Measurements on SrSi2 (P4332) find a volume of 23.26 Å³/atom (diffraction). With rVV10, we obtain for cubic SrSi₂ (P4₃32) a mean atomic volume of 23.8 A^3/atom.
In the lab, GeZrO4 (I41/a) shows a volume of 10.41 Å³/atom (diffraction). With PBE, we obtain for monoclinic GeZrO₄ (P2₁/c) a mean atomic volume of 11.4 A^3/atom.
With PBE, we obtain for trigonal C₃Si (P3m1) a mean atomic volume of 8.1 A^3/atom.
With PBE, we obtain for Ga6AlP2As5 (Cm) a mean atomic volume of 22.8 A^3/atom.
Calculations on cubic VGe₃ (Pm-3n) (ε_[111] = +2.4%, uniaxial) with SCAN (remark: doubtful) yield a mean atomic volume of 16.2 A^3/atom.
Calculations on tetragonal Rh₂Ni₃Al₁₀ (P4/mmm) ((001) in-plane biaxial strain of +3%) with PBEsol yield a mean atomic volume of 16.3 A^3/atom.
With r2SCAN+D3(BJ), we obtain for trigonal TiPtSSe₃ (P3m1) a mean atomic volume of 21.3 A^3/atom.
Calculations on tetragonal Ga₂AsBi (P-4m2) (under 1.5 GPa pressure) with optB86b-vdW yield a mean atomic volume of 22.2 A^3/atom.
With LDA, we obtain for cubic In₂Cu (Fm-3m) (ε_[001] = +1.6%, uniaxial) a mean atomic volume of 19.6 A^3/atom.
With r²SCAN, we obtain for cubic Ta₂MoZn (Fm-3m) a mean atomic volume of 16.4 A^3/atom.
With PBEsol, we obtain for tetragonal VTiCN (P4/mmm) (ε_[001] = -2%, uniaxial) a mean atomic volume of 9.0 A^3/atom.
In the lab, LiBr (Fm-3m) shows a volume of 20.81 Å³/atom (diffraction). Calculations on rock-salt LiBr (Fm-3m) with PET-OMAD-S (machine-learned potential) yield a mean atomic volume of 19.8 A^3/atom.
With PBE, we obtain for tetragonal V₂Se₅ (I4/mmm) (under 1.5 GPa pressure) a mean atomic volume of 33.7 A^3/atom.
Calculations on trigonal Ag₂PdSn (P3m1) with PBEsol yield a mean atomic volume of 17.9 A^3/atom.
When Pt (Fm-3m) is measured, the volume is 15.08 Å³/atom (diffraction). With PBE, we obtain for Pt a mean atomic volume of 15.6 A^3/atom.
With PBE, we obtain for Pd3Co5Si8 (Cm) (+2% uniaxial strain along [100]) a mean atomic volume of 13.1 A^3/atom.